DFT results

formula; symmetry; theory; E_f [eV per atom]; experiment
tetragonal RbFeSiO4; I-4; r2SCAN+U; -2.4; -
FeV2O4; Fd-3m; HSE06+D3; -2.5; -
orthorhombic lanthanum cobaltite; Pnma; r2SCAN+U; -2.5; LaCoO3 (R-3c): formation enthalpy -1232 kJ/mol, or -2.554 eV/atom (powder, 298.15 K, acid solution calorimetry)
cubic TaMn7Ni8As8; F-43m; r2SCAN; -0.4; -
tetragonal Hf4WAl2Si; I4/mcm; r2SCAN; -0.5; -
Be15Al4O21; Cm; PBE0; -2.9; -
Mg2SiO4; Fd-3m; r2SCAN; -3.0; formation enthalpy -2133 kJ/mol (γ, 298 K)
triclinic Y4Be4(BO4)[B3O8(OH)2](OH)6; P1; r2SCAN+rVV10; -2.6; -
Cu3Co3Se8; R-3m; r2SCAN; -0.3; -
monoclinic trititanium pentoxide; C2; r2SCAN+U; -3.2; Ti3O5 (A (low-temperature solid), C2/m): formation enthalpy -2459.2 kJ/mol (298 K)
triclinic Ba2BeO3; P-1; r2SCAN; -2.8; -
rhombohedral MgCo3Zn2; R3m; r2SCAN; 0.0; -